Calculated properties

B2AsN [P-4m2], at 8 GPa by PET-OMat-S (machine-learned potential) (remark: without LO-TO splitting) -> ω<sub>max</sub>(Γ) 835 cm^-1
ZnCaRb<sub>2</sub>F<sub>6</sub> [Fm-3m] by PET-MAD-S 1.6 (machine-learned potential) (remark: without LO-TO splitting) -> ω<sub>max</sub>(Γ) 492 cm^-1
KHg2InSe4 [I222], +1.5% shear strain between [100] and [010] by GGA-PBEsol (remark: without LO-TO splitting) -> ω<sub>max</sub>(Γ) 239 cm^-1
rutile tin dioxide [P4<sub>2</sub>/mnm], +1.6% strain along the [110] axis, no transverse cell relaxation by PET-OMat-S (machine-learned potential) (remark: without LO-TO splitting) -> ω<sub>max</sub>(Γ) 687 cm^-1; vs lab value: unstrained SnO2 (P42/mnm): highest zone-centre phonon 781 cm⁻¹ (Raman)